Mg2AsBr (space group R-3m), (10-10) in-plane biaxial strain of +1% by HSE06@PBE => calculated lowest direct bandgap 1.489 eV
YScInN3 (space group P3m1) by DFT (PBE) => calculated lowest direct bandgap 2.042 eV
ordered W0.75Mo0.25S2, 2D form by HSE06@PBE => calculated lowest direct bandgap 2.386 eV
SnGe2Si3N8 (space group Pm) by GLLB-SC => calculated lowest direct bandgap 4.128 eV
ordered In0.75Al0.25P (space group Cm), -2.4% strain applied along the [001] axis by HSE06@PBE => calculated lowest direct bandgap 1.789 eV [measured: In0.75Al0.25P (alloy, P63mc): band gap = 2.05 eV (nanostructure, 300 K, cathodoluminescence)]
KO3Br (space group R3m), (0001) in-plane biaxial strain of -3% by HSE06@PBE => calculated lowest direct bandgap 5.222 eV
Cd2BiAsS6 (space group P-31m) by DFT (PBE) (remark: doubtful: the gap is so narrow that the bands may be crossed or inverted) => calculated lowest direct bandgap 0.188 eV
orthorhombic tridymite (SiO2) (space group C2221), (100) in-plane biaxial strain of -0.8% by DFT (PBEsol) => calculated lowest direct bandgap 5.627 eV [measured: unstrained SiO2 (P42/mnm): optical gap = 8.75 eV (single crystal, 290 K, optical absorption threshold)]
Bi2STe2, 2D form by r2SCAN meta-GGA => calculated lowest direct bandgap 1.531 eV
In2GeSiO7 (space group Cm), (100) in-plane biaxial strain of -1.5% by HSE06@PBE => calculated lowest direct bandgap 4.057 eV
KBiZr2O6 (space group Pmm2) by PBE0@PBE => calculated lowest direct bandgap 5.552 eV
ordered Hf0.75Zr0.25Se2 (space group P-4m2), at 12 GPa by r2SCAN meta-GGA => calculated lowest direct bandgap 0.424 eV
GeBi2Sb2Se7 (space group P3m1) by HSE06@PBE (remark: doubtful: the step to a band edge, which was taken from another method's bands, may not hold here) => calculated lowest direct bandgap 0.326 eV
ordered Mg0.5Cd0.5Te (space group P-4m2) by DFT (PBEsol) => calculated lowest direct bandgap 1.423 eV
Pb4ZnS2Te3 (space group Cm) by SCAN => calculated lowest direct bandgap 1.427 eV
YAlO3 (space group Imma), +1.5% strain applied along the [001] axis by GW (G0W0@PBE) => calculated lowest direct bandgap 6.230 eV
ordered SrZr0.5Ti0.5O3 (space group Amm2) by HSE06 hybrid DFT => calculated lowest direct bandgap 3.933 eV
rock-salt CaO (space group Fm-3m) by r2SCAN meta-GGA => calculated lowest direct bandgap 4.564 eV [measured: smallest direct gap = 7.08 eV (assigned to Γ though others put the least direct gap at X, at an unstated temperature)]
ordered ScGa0.5Al0.5O3 (space group P-6m2), -0.8% strain applied along the [0001] axis by DFT (PBEsol) => calculated lowest direct bandgap 3.435 eV
Fe2Si3 (space group P-4c2), +1.5% strain applied along the [100] axis by rev-vdW-DF2 => calculated lowest direct bandgap 0.300 eV
Ba2HfZrO6 (space group Fm-3m) by HSE06@PBE => calculated lowest direct bandgap 5.200 eV
ordered ZnSe0.5Te0.5 (space group P-4m2), +2% strain applied along the [110] axis by GW (G0W0@PBE) => calculated lowest direct bandgap 1.383 eV [measured: unstrained ZnSe0.5Te0.5 (alloy, F-43m): band gap = 2.12 eV]
Na2H2OS (space group Pm), uniaxial strain ∥ [001]: +1.6%, transverse dimensions constant by WC => calculated lowest direct bandgap 3.235 eV
ordered Sc0.5In0.5N (space group R-3m), +1.5% strain applied along the [0001] axis by GW (G0W0@PBE) => calculated lowest direct bandgap 2.877 eV